G₀W₀@r2SCAN run on C2 Ca1 N2 S2 [C2/m], start: r²SCAN finished: lowest direct E_g^QP (G0W0 from r2SCAN) = 5.59 eV, difference between the direct and fundamental band gaps (G0W0 from r2SCAN) = 0.27 eV
PET-MAD, harmonic (on a structure that the potential relaxed and DFT didn't) run on Cs1 K1 Pt1 [P63/mmc], element: Cs finished: lowest zone-center optical phonon frequency (MLIP, imaginary shown as negative) = 19 cm-1, maximum phonon frequency at Γ from a machine-learned interatomic potential (no NAC) = 130 cm-1, lowest vibrational wavenumber among modes that double the unit cell (machine-learned force field, negative when imaginary) = -43 cm-1, imaginary soft-mode frequency from an ML potential (most negative value, 0 if none) = -43 cm-1, highest phonon wavenumber calculated with a machine-learning force field = 157 cm-1
r2SCAN meta-GGA run on K4 P2 Zn1 [R-3m] finished: electronic part of the relative permittivity (ε_el) = 4.24
r2SCAN meta-GGA run on CrB-type YGe finished: ρ(300 K) for 8 nm × 8 nm wire from r2SCAN = 20.3 μΩ·cm
a learned potential, on a structure that the potential relaxed and DFT didn't run on Ag4 Li1 O4 Sb1 [P2/c] finished: V_MLIP (MLIP-relaxed geometry, not DFT-relaxed) = 12.64 Å³ per atom, ΔE_f with both energy and relaxation from an ML potential instead of DFT = -0.986 eV per atom, energy relative to competing phases from a machine-learning potential, on a geometry optimized with the potential but not with DFT = 21 meV/atom
r2SCAN+rVV10 run on Ir2Pt2Be5 [I4/mmm] finished: density = 14.18 g cm⁻³, decomposition energy (negative if stable) = 1 meV/atom, cohesive energy = 5.90 eV per atom, D(E_F) = 0.19 per eV per atom
HSE06+D3 run on Br2 O2 W1 [Cc] finished: V/N = 21.8 Å³ per atom
r2SCAN meta-GGA run on Sc3AlO [Pm-3m] finished: density = 3.54 g cm⁻³, decomposition energy (negative if stable) = -39 meV/atom, cohesive energy = 5.27 eV per atom, D(E_F) = 0.64 per eV per atom
phonons alone in r2SCAN, at 300 K run on Rh1 Sn1 Th1 [P-62m] finished: r2SCAN electron mean free path at 300 K = 12.1 nm
r2SCAN+D4 run on Zr2Se3 [Immm] finished: V/N = 22.9 Å³ per atom
r2SCAN+rVV10 run on high-temperature tetragonal La2CuO4 finished: V/N = 13.3 Å³ per atom; vs measured: La2CuO4 (Cmce): volume = 13.58 Å³/atom (diffraction)
r2SCAN meta-GGA run on HfNiSi [Pnma] finished: V/N = 14.4 Å³ per atom